First-principles data

With HSE06+D3, we obtain for Ga<sub>5</sub>Al<sub>3</sub>TeSe<sub>7</sub> (space group P3m1) (-0.75% equibiaxial strain in (0001)) a theoretical bandgap energy of 1.08 eV. With HSE06, we obtain for LiAlS<sub>2</sub> (space group R3m) a theoretical bandgap energy of 3.30 eV. Calculations on FePd2PtNi4 (space group Pmmm) (on the lattice of FeCo2PtNi4) with HSE06 yield a theoretical bandgap energy of 0.00 eV. With HSE06, we obtain for Ga<sub>7</sub>Sb<sub>3</sub>As<sub>4</sub> (space group R3m) a theoretical bandgap energy of 0.16 eV. Calculations on Nb<sub>2</sub>MoO<sub>8</sub> (space group Cmm2) with DD-RSH-CAM yield a theoretical bandgap energy of 3.23 eV. With PBEsol, we obtain for ZrFePb<sub>2</sub>O<sub>6</sub> (space group Fm-3m) a theoretical bandgap energy of 0.00 eV. Calculations on Hf<sub>6</sub>MnAs<sub>2</sub> (space group P-62m) with HSE06 yield a theoretical bandgap energy of 0.00 eV. With HSE06, we obtain for Li2HgGeS2Se2 (space group Fmm2) a theoretical bandgap energy of 2.14 eV. Calculations on half-Heusler TiPtSn with HSE06 yield a theoretical bandgap energy of 1.33 eV. Calculations on GdYO<sub>4</sub> (space group C2/m) (C2/m atomic arrangement with 64% mixed pairs) with r²SCAN yield a theoretical bandgap energy of 3.80 eV. Calculations on HfMn<sub>2</sub>Ni<sub>9</sub> (space group P4/mmm) with HSE06 yield a theoretical bandgap energy of 0.00 eV. Calculations on KGaSiS<sub>4</sub> (space group I-4) (I-4 atomic arrangement with 100% mixed pairs) with HSE06 yield a theoretical bandgap energy of 4.36 eV. With HSE06, we obtain for HgS (space group Pm-3m) (on the lattice of PbS) a theoretical bandgap energy of 0.00 eV. When unstrained HgS (trigonal) is measured, the band gap is 2.0 eV (approximate value). With HSE06, we obtain for A15 Mo3Sn (space group Pm-3n) a theoretical bandgap energy of 0.00 eV. With PBEsol, we obtain for Pt<sub>8</sub>Sn (space group I4/mmm) (+0.8% equibiaxial strain in (110)) a theoretical bandgap energy of 0.00 eV. Calculations on InGaS<sub>3</sub> (space group Cmc2<sub>1</sub>) (+2.4% equibiaxial strain in (010)) with r2SCAN+D3(BJ) yield a theoretical bandgap energy of 1.92 eV. As measured, unstrained InGaS3 (P61) has a band gap of 2.73 eV (imaging spectroscopic ellipsometry).